HfNbTe6Zr (space group P3m1, #156) by r²SCAN+rVV10 (remark: without LO-TO splitting) → highest zone-center phonon 238 cm⁻¹
gallium selenide (GaSe) (space group Fm-3m, #225) by HSE (remark: without LO-TO splitting) → highest zone-center phonon 77 cm⁻¹; vs experimental value: GaSe (ε, P-6m2): highest zone-centre phonon 307.8 cm⁻¹ (298 K, A1' mode, Raman)
Al3GaN4 (space group P-4m2, #115), (001)-plane biaxial strain: -1.2% by OFR2 → energy relative to the unstrained cell 2.691 meV/atom, mean in-plane stress, positive in tension -3.472 GPa
LaO6PtSb (space group P312, #149) by GGA-PBEsol → static dielectric constant 13.6
BaEu4La (space group P4/mmm, #123) by GGA-PBEsol → volume 39.7 Å³ per atom
Hg2Pb2SeTe3 (space group R-3m, #166), in the unit cell of Pb2Sn2SeTe3 by GGA-PBEsol → computed band gap 0.00 eV
TiHf2CN2 (space group I4mm) by TM → formation energy -1.60 eV per atom
CdKLiS2 (space group P3m1, #156) by GGA-PBEsol → bulk modulus 36 GPa
Cs2GeS3 (space group C2/m, #12) by optB88-vdW → volume 34.0 Å³ per atom
C4CdHgN4S4 (space group I-4, #82), uniaxial [100] strain of -1.5% by r²SCAN → static dielectric constant 6.7
CsLaO8S2 (space group P-3m1, #164) by BEEF-vdW → formation energy -2.15 eV per atom
CdSe4Sn3 (space group P4/mmm, #123) by BEEF-vdW → density of states within about 0.2 eV of the Fermi level 0.087 states/eV per atom
niobium diphosphide (NbP2) (space group C2/m, #12), (001)-plane biaxial strain: -0.5% by HSEsol → volume 15.4 Å³ per atom
MoN4TaW2 (space group Pmm2, #25) by HISS → density of states within about 0.2 eV of the Fermi level 0.326 states/eV per atom
La2Pd2PBiO2 (space group P4mm) by r²SCAN → lowest optical phonon at the zone centre (negative if imaginary) 44.07 cm⁻¹
S2Te3Zn5 (space group Imm2, #44) by DFT-LDA (remark: doubtful: it includes the strain energy of another functional's geometry) → formation energy -0.53 eV per atom
CuMoRhW (space group Pmmm, #47) by GGA-PBEsol → phonon-limited resistivity at 300 K 30.2 μΩ cm
Br4Cl2Rb2Ti (space group C2/m, #12) by HSE → computed band gap 2.79 eV
Al3AsBi3In (space group Amm2, #38) by GGA-PBEsol → lowest optical phonon at the zone centre (negative if imaginary) 30.67 cm⁻¹, mean lattice thermal conductivity at 300 K 8.202 W/(m K), mean lattice thermal conductivity at 300 K with a single isotope of each element 8.204 W/(m K)
CuNaS (space group P63/mmc, #194) by vdW-DF-cx → hole mass (harmonic mean over directions) 0.249 m_e
C5NbSi3Ta (space group P3m1, #156), external pressure of 6 GPa by HISS+SOC → volume 11.4 Å³ per atom
rock-salt CaTe (space group Fm-3m) by WC → computed band gap 1.48 eV; vs experimental value: optical gap 4.1 eV
SrCl4 (space group P-1) by GGA-PBEsol (remark: doubtful) → hole mass (harmonic mean over directions) 2.501 m_e
AlGa4Ni6Tl (space group I4/mmm, #139) by BLYP → density of states within about 0.4 eV of the Fermi level 0.425 states/eV per atom